DFT results

1. K<sub>5</sub>H<sub>4</sub>Cl (R-3m): PET-MAD-S 1.6 (machine-learned potential) (remark: without LO-TO splitting) maximum zone-center phonon frequency (no LO-TO splitting) 743 cm^-1
2. HfAu<sub>4</sub>Hg (C2/m): PBEsol (remark: without LO-TO splitting) maximum zone-center phonon frequency (no LO-TO splitting) 152 cm^-1
3. In<sub>3</sub>Sb<sub>2</sub>As (I-4m2): MACE-MPA-0 (machine-learned potential) (remark: without LO-TO splitting) maximum zone-center phonon frequency (no LO-TO splitting) 194 cm^-1
4. Os<sub>4</sub>Rh<sub>5</sub> (I4/mmm): PBEsol (remark: without LO-TO splitting) maximum zone-center phonon frequency (no LO-TO splitting) 237 cm^-1
5. Nb<sub>2</sub>P (Pnma): PET-OMat-S (machine-learned potential) (remark: without LO-TO splitting) maximum zone-center phonon frequency (no LO-TO splitting) 421 cm^-1
6. CuAgMgSiSe<sub>2</sub>Te<sub>2</sub> (C2): PET-OMat-S (machine-learned potential) (remark: without LO-TO splitting) maximum zone-center phonon frequency (no LO-TO splitting) 359 cm^-1
7. C2H3P (Cmc21), at 4.5 GPa: rVV10 (remark: without LO-TO splitting) maximum zone-center phonon frequency (no LO-TO splitting) 2955 cm^-1
8. Sc7Fe2Te2 (Imm2): PET-OMat-S (machine-learned potential) (remark: without LO-TO splitting) maximum zone-center phonon frequency (no LO-TO splitting) 252 cm^-1
9. TaV<sub>2</sub>C<sub>2</sub> (Cmc2<sub>1</sub>): SevenNet-l3i5 (machine-learned potential) (remark: without LO-TO splitting) maximum zone-center phonon frequency (no LO-TO splitting) 656 cm^-1
10. CdMg<sub>3</sub>S<sub>2</sub>Te<sub>2</sub> (R3m): SevenNet-0 (machine-learned potential) (remark: without LO-TO splitting) maximum zone-center phonon frequency (no LO-TO splitting) 346 cm^-1
11. BAl6As6Sb (R3m): MACE-MPA-0 (machine-learned potential) (remark: without LO-TO splitting) maximum zone-center phonon frequency (no LO-TO splitting) 457 cm^-1
12. Ti<sub>2</sub>NbCo<sub>6</sub>Ni<sub>3</sub> (R3m): PBEsol (remark: without LO-TO splitting) maximum zone-center phonon frequency (no LO-TO splitting) 302 cm^-1
13. In<sub>2</sub>PdHg<sub>2</sub>Cl<sub>8</sub> (C2/m): rVV10 (remark: without LO-TO splitting) maximum zone-center phonon frequency (no LO-TO splitting) 320 cm^-1
14. ZrSiTe, sheet, +3% uniaxial strain along a shortest lattice vector: PBEsol (remark: without LO-TO splitting) maximum zone-center phonon frequency (no LO-TO splitting) 335 cm^-1
15. Mn<sub>3</sub>Cr<sub>3</sub>Ge<sub>2</sub> (R32): HSE06 (remark: without LO-TO splitting) maximum zone-center phonon frequency (no LO-TO splitting) 336 cm^-1
16. Ag<sub>3</sub>AuS<sub>2</sub> (R32): PBEsol (remark: without LO-TO splitting) maximum zone-center phonon frequency (no LO-TO splitting) 345 cm^-1
17. TaNb<sub>2</sub>VN<sub>4</sub> (Pmm2): r²SCAN (remark: without LO-TO splitting) maximum zone-center phonon frequency (no LO-TO splitting) 660 cm^-1
18. YNiIn (Pnma): PET-OMat-S (machine-learned potential) (remark: without LO-TO splitting) maximum zone-center phonon frequency (no LO-TO splitting) 186 cm^-1
19. InCo<sub>4</sub>NiSe<sub>8</sub> (F-43m): PET-OMat-S (machine-learned potential) (remark: without LO-TO splitting) maximum zone-center phonon frequency (no LO-TO splitting) 272 cm^-1
20. ferrocene (C<sub>10</sub>H<sub>10</sub>Fe) (P2<sub>1</sub>/c), pressure: 3 GPa: rVV10 (remark: without LO-TO splitting) maximum zone-center phonon frequency (no LO-TO splitting) 3207 cm^-1 [measured: C10H10Fe (P21/c) at ambient pressure: highest zone-centre phonon = 3101 cm⁻¹ (single crystal, 295 K, ATR-FTIR)]
21. ScSbS (P4/nmm): PET-OMat-S (machine-learned potential) (remark: without LO-TO splitting) maximum zone-center phonon frequency (no LO-TO splitting) 286 cm^-1
22. Pd<sub>3</sub>In<sub>2</sub> (Fddd): SevenNet-l3i5 (machine-learned potential) (remark: without LO-TO splitting) maximum zone-center phonon frequency (no LO-TO splitting) 211 cm^-1
23. HfTi<sub>3</sub>SiC<sub>2</sub> (Cmcm): PBEsol (remark: without LO-TO splitting) maximum zone-center phonon frequency (no LO-TO splitting) 634 cm^-1
24. Fe<sub>2</sub>NiAl<sub>3</sub> (P4/mmm): PET-OMat-S (machine-learned potential) (remark: without LO-TO splitting) maximum zone-center phonon frequency (no LO-TO splitting) 346 cm^-1